Computed values

[GGA-PBEsol] face-centered cubic Al (110) surface, film thickness 9.9 Å: vacuum work function = 4.01 eV; vs lab value: work function 4.3 eV (fcc, (110) face, ultraviolet photoemission)
[HSE] tetragonal NbTe₄ (110) surface [P4/mcc], film thickness 18.7 Å: vacuum work function = 3.68 eV
[GGA-PBEsol] rhombohedral Ni₂Fe₃ (0001) surface [R3̄m], film thickness 8.2 Å: vacuum work function = 3.88 eV
[DFT-LDA] ordered Sb₂Se₁.₅Te₁.₅, bismuth-on-selenium substitution (site 3 of 3) in a sheet, site fraction 1/6 (remark: doubtful): vacuum work function = 5.23 eV
[GGA-PBE] hexagonal PtLi₂ (112̄0) surface [P6/mmm], film thickness 8.3 Å: vacuum work function = 3.39 eV
[PBE+D3(BJ)] 2H-TaS₂, isolated sheet, 4 ML: vacuum work function = 5.93 eV; vs lab value: TaS2 (P63/mmc): work function 5.6 eV
[r²SCAN] dhcp Ag (0001) surface, film thickness 4.7 Å: vacuum work function = 4.54 eV; vs lab value: Ag (Fm-3m): work function 4.46 eV (average value)
[PBE+D2] tetragonal MoGeSi (110) surface [I4mm], film thickness 4.6 Å: vacuum work function = 4.22 eV